Simulation summary

1. NbSn3S5Se3 in Cm: SevenNet-0 (machine-learned potential) bulk modulus K 27 GPa
2. rhombohedral Au₈SF₆ in #148: PET-MAD-S 1.6+D3(BJ) (machine-learned potential) bulk modulus K 92 GPa
3. chalcopyrite CdGeAs₂ in #122: MACE-MPA-0 (machine-learned potential) bulk modulus K 54 GPa; vs experimental value: bulk modulus = 69.7 GPa
4. monoclinic SnAu₂SbBi₂ in #8: PET-OMAD-S (machine-learned potential) (remark: doubtful) bulk modulus K 64 GPa
5. tetragonal Ti₂Fe₂Rh₂InAl in #115: PET-OMat-S (machine-learned potential) bulk modulus K 177 GPa
6. rhombohedral Zr₃TaC₂N₂ in #166: PET-OMat-S (machine-learned potential) bulk modulus K 248 GPa
7. orthorhombic Sc₂Al₆AsP₃ in #38: PET-OMAD-S (machine-learned potential) (remark: doubtful: it relaxed to a cell whose proportions differ from the given one's by over 8%) bulk modulus K 68 GPa
8. cubic CrNi₂Sn in #221: MACE-MPA-0 (machine-learned potential) (remark: not the ground state) bulk modulus K 129 GPa
9. NaCl-type ZnTe: DFT-LDA bulk modulus K 72 GPa; vs experimental value: ZnTe (F-43m): bulk modulus = 50.9 GPa
10. tetragonal BaSrPb in #129, on the lattice of BaCaPb: r²SCAN bulk modulus K 32 GPa
11. monoclinic CrRh₂ in #8: MACE-MPA-0 (machine-learned potential) bulk modulus K 206 GPa
12. monoclinic GaAlBAs₃ in #8: r²SCAN bulk modulus K 88 GPa
13. monoclinic BaIn₄Bi₂ in #12: PET-OMAD-S (machine-learned potential) (remark: doubtful: it relaxed to a cell whose proportions differ from the given one's by over 8%) bulk modulus K 32 GPa
14. tetragonal V₃Ni₄ in #139: MACE-MPA-0 (machine-learned potential) bulk modulus K 187 GPa
15. tetragonal Pb₅MgSe₃S₃ in #123: r²SCAN bulk modulus K 51 GPa
16. Ni in Fm-3m: PET-OMat-S (machine-learned potential) bulk modulus K 207 GPa; vs experimental value: bulk modulus = 186 GPa